Simulation summary

* MgSiO3 post-perovskite in Cmcm, (001) biaxial strain, ε = -1%: HSE06 a-axis lattice constant 2.652 Å, lattice parameter b 8.990 Å, unit-cell edge length c 6.668 Å, theoretical density 4.194 g/cm^3, average distance from each atom to its closest neighbor 1.833 Å, shortest Si nearest-neighbour distance 1.787 Å [measured: unstrained MgSiO3 (enstatite, Pbca): density = 3190 kg/m³]
* Fr2NiH4 in I4/mmm: HSE06 a-axis lattice constant 6.366 Å, unit-cell edge length c 8.506 Å, theoretical density 4.901 g/cm^3, average distance from each atom to its closest neighbor 2.007 Å, shortest Fr nearest-neighbour distance 3.177 Å, longest Fr–X distance (X = first-shell neighbor) 3.177 Å
* Ir2AgCu3Al2 in R3m, (0001) biaxial strain, ε = -1%: r²SCAN a-axis lattice constant 4.203 Å, unit-cell edge length c 20.65 Å, theoretical density 11.62 g/cm^3, average distance from each atom to its closest neighbor 2.521 Å, shortest Ag nearest-neighbour distance 2.546 Å, longest Ag–X distance (X = first-shell neighbor) 2.611 Å
* Cr2Hf2C3 in R3m: r²SCAN a-axis lattice constant 3.171 Å, unit-cell edge length c 27.60 Å, theoretical density 10.30 g/cm^3, average distance from each atom to its closest neighbor 2.094 Å
* 2Ha-TaSe2: r²SCAN+D3(BJ) a-axis lattice constant 3.447 Å, unit-cell edge length c 12.98 Å, theoretical density 8.428 g/cm^3, average distance from each atom to its closest neighbor 2.591 Å, shortest Se nearest-neighbour distance 2.591 Å, longest Se–X distance (X = first-shell neighbor) 2.591 Å [measured: a = 3.43, c = 12.71 Å (powder X-ray diffraction), density = 8.669 g/cm³ (2H)]
* corundum-type V2O3 in R-3c, (11-20) biaxial strain, ε = +1%: r²SCAN a-axis lattice constant 5.001 Å, unit-cell edge length c 14.18 Å, theoretical density 4.923 g/cm^3, average distance from each atom to its closest neighbor 1.964 Å, shortest V nearest-neighbour distance 1.962 Å, longest V–X distance (X = first-shell neighbor) 2.080 Å [measured: unstrained V2O3 (R-3c): density = 4.843 g/cm³ (295.2 K); unstrained V2O3 (karelianite, R-3c): a = 4.99, c = 13.98 Å]
* Hf2Co6C in Fm-3m, nonmagnetic calculation: PBEsol a-axis lattice constant 7.391 Å, theoretical density 11.89 g/cm^3, average distance from each atom to its closest neighbor 2.048 Å
* CS2 in Pnma, under 0.5 GPa: HSE06+D3 a-axis lattice constant 8.718 Å, lattice parameter b 6.595 Å, unit-cell edge length c 5.611 Å, theoretical density 1.568 g/cm^3, average distance from each atom to its closest neighbor 1.541 Å, shortest S nearest-neighbour distance 1.541 Å [measured: CS2 (Cmce) at ambient pressure: density = 1.554 g/cm³]
* Ti2NbMoSe8 in Cm, +1.5% biaxial strain in the (100) plane: rVV10 a-axis lattice constant 26.14 Å, lattice parameter b 3.518 Å, unit-cell edge length c 6.159 Å, theoretical density 5.529 g/cm^3, average distance from each atom to its closest neighbor 2.607 Å, shortest Ti nearest-neighbour distance 2.597 Å
* Y2W in I4/mmm, at 8 GPa: r²SCAN a-axis lattice constant 3.370 Å, unit-cell edge length c 12.35 Å, theoretical density 8.563 g/cm^3, average distance from each atom to its closest neighbor 2.942 Å, shortest Y nearest-neighbour distance 2.942 Å, longest Y–X distance (X = first-shell neighbor) 2.942 Å
* LiLa2RuO6 in P21/c: r²SCAN a-axis lattice constant 5.544 Å, lattice parameter b 5.649 Å, unit-cell edge length c 9.591 Å, theoretical density 6.521 g/cm^3, average distance from each atom to its closest neighbor 2.057 Å, lattice angle β of the conventional cell 125.2 ° [measured: a = 5.556, b = 5.598 Å (powder, 300 K, neutron diffraction, on the paper's own axes)]
* CaMoO4 in I41/a, at 16 GPa: HSE06 a-axis lattice constant 5.035 Å, unit-cell edge length c 10.76 Å, theoretical density 4.869 g/cm^3, average distance from each atom to its closest neighbor 1.849 Å, mean distance d_avg of the 8 nearest atoms from the Ca site 2.330 Å [measured: CaMoO4 (powellite, I41/a) at ambient pressure: density = 4.23 g/cm³; CaMoO4 (scheelite, I41/a) at ambient pressure: a = 5.226, c = 11.43 Å (298 K, X-ray diffraction)]
* C2F6S in P21/m: rev-vdW-DF2 a-axis lattice constant 5.661 Å, lattice parameter b 7.155 Å, unit-cell edge length c 6.174 Å, theoretical density 2.328 g/cm^3, average distance from each atom to its closest neighbor 1.462 Å, lattice angle β of the conventional cell 104.0 °
* Sc2Ni2Zn in Immm, under 4 GPa: r²SCAN a-axis lattice constant 4.043 Å, lattice parameter b 5.098 Å, unit-cell edge length c 7.372 Å, theoretical density 5.960 g/cm^3, average distance from each atom to its closest neighbor 2.455 Å, shortest Ni nearest-neighbour distance 2.327 Å
* Mn2Ga3 in P-3m1: PBEsol a-axis lattice constant 4.092 Å, unit-cell edge length c 4.927 Å, theoretical density 7.414 g/cm^3, average distance from each atom to its closest neighbor 2.432 Å, shortest Ga nearest-neighbour distance 2.429 Å, longest Ga–X distance (X = first-shell neighbor) 3.014 Å
* La2AuCu in Pmc21: r²SCAN a-axis lattice constant 4.747 Å, lattice parameter b 5.796 Å, unit-cell edge length c 7.666 Å, theoretical density 8.476 g/cm^3, average distance from each atom to its closest neighbor 2.951 Å